Computed values

formula & symmetry & theory & remark & volume per atom [Å^3/atom] & measured \\
\hline
hexagonal AlGaPZr6 & P-6 & r²SCAN & - & 20.2 & - \\
Sn3PbO8 & Pm & MACE-MPA-0 (machine-learned potential) & doubtful: it relaxed to a cell whose proportions differ from the given one's by over 8% & 13.1 & - \\
monoclinic Ga2In4P5Sb & C2/m & HSE06 & - & 20.5 & - \\
AuCu3Sn2Bi2 & P3m1 & PET-OMat-S (machine-learned potential) & - & 21.7 & - \\
tetragonal NaO2Tl & I4_1/amd & r²SCAN & - & 13.4 & - \\
Sr6TiO8 & Fm-3m & rigid-ion Morse (force field) & - & 17.2 & - \\
TiZrTaSe6 & R3 & r2SCAN+D3(BJ) & - & 23.1 & - \\
trigonal Nb2Se3 & P3m1 & rVV10 & - & 21.0 & Nb2Se3 (P21/m): volume = 20.02 Å³/atom (diffraction) \\
B2 AlPd & - & MS1 & - & 14.1 & - \\
orthorhombic AlBiGa2N4 & Ama2 & PBEsol & - & 13.0 & - \\
tetragonal Pt2SnU2 & P4/mbm & HSE06 & - & 22.4 & - \\
triclinic O12Se4TeTi & P-1 & PBEsol & - & 15.1 & - \\
BaCu2In & P63/mmc & MACE-MPA-0 (machine-learned potential) & - & 25.8 & - \\
tetragonal Ge3Pt12Si & P-42m & PBEsol & - & 14.9 & - \\
LiFeSn2O6 & R3 & r²SCAN & - & 11.1 & - \\
monoclinic Ga3GeIrScSnY2 & Pm & r2SCAN+SOC & - & 19.9 & - \\
monoclinic AuBa4Pd & C2/c & SevenNet-l3i5 (machine-learned potential) & - & 48.7 & - \\
PdNi5 & P-62m & PBEsol & - & 11.2 & - \\
tetragonal Ir5RuSi4Ta2 & I4/mmm & HISS & - & 13.5 & - \\
tetragonal Bi2CoHf4 & I4/mcm & PBEsol & - & 21.7 & - \\
rhombohedral Ag3As2CsRb2 & R-3m & HSE06 & - & 31.9 & - \\
monoclinic Ge2Si & P2/m & HSE06 & - & 21.8 & - \\
orthorhombic GeNiPt5Si2 & Amm2 & PET-OMat-S (machine-learned potential) & - & 14.8 & - \\
Pr2O2Te & I4/mmm & r²SCAN & doubtful: the cell isn't fully relaxed & 21.1 & volume = 21.16 Å³/atom (diffraction) \\
cristobalite-type germanium oxide & P4_12_12 & LDA & - & 13.7 & GeO2 (P42/mnm): volume = 9.23 Å³/atom (diffraction) \\
monoclinic Al5Ga2N7 & C2/m & r2SCAN+D3(BJ)+SOC & - & 8.5 & - \\
tetragonal CHf3N4Zr2 & I4mm & PET-OMat-S (machine-learned potential) & - & 12.0 & - \\
hexagonal O3PbRu & P6_3mc & SG4 & - & 14.6 & - \\
Ti5Mn4Fe & P4/mmm & PET-OMat-S (machine-learned potential) & - & 13.2 & - \\
ScGaAl8N10 & C2/m & HSE06 & - & 8.7 & - \\
rhombohedral As5La8S3 & R-3m & MACE-MPA-0 (machine-learned potential) & - & 28.0 & - \\
tetragonal Co2IrTa2 & P4/mbm & r²SCAN & - & 13.8 & - \\